Simulation summary

At the DFT-PBEsol level, C<sub>3</sub>SiTa<sub>4</sub> (P6<sub>3</sub>/mmc) shows a density of states N(E) averaged over approximately E<sub>F</sub> ± 0.4 eV of 0.370 states/eV per atom.

According to DFT-PBEsol, Cd2Re2O7 (Fd-3m) has a density of states N(E) averaged over approximately E<sub>F</sub> ± 0.4 eV of 0.594 states/eV per atom, a spin polarisation in the vicinity of the Fermi level of -4.33 % and a maximum site-projected spin moment of 0.340 μB.

According to WC, L10 FePd (P4/mmm) (spins ferromagnetic) has a density of states N(E) averaged over approximately E<sub>F</sub> ± 0.4 eV of 0.731 states/eV per atom, a spin polarisation in the vicinity of the Fermi level of -57.34 % and a maximum site-projected spin moment of 2.920 μB. Experimentally, FePd (P4/mmm) has an ordered moment of 3.01 μB (for Fe, extrapolated from room temperature to 0 K, by neutron diffraction).

At the DFT-r2SCAN level, MnSiZr (Pnma) (ferromagnetic configuration) shows a density of states N(E) averaged over approximately E<sub>F</sub> ± 0.4 eV of 0.521 states/eV per atom, a spin polarisation in the vicinity of the Fermi level of -34.87 % and a maximum site-projected spin moment of 3.101 μB.